- PtPdSr2O6 [P312]: r²SCAN (remark: doubtful) conduction-band effective mass 1.68 m₀
- GaSb: sX-LDA calculated smallest valence-to-conduction band gap at the same k-point 0.411 eV; vs measured: band gap 0.8 eV (80 K, optical absorption edge)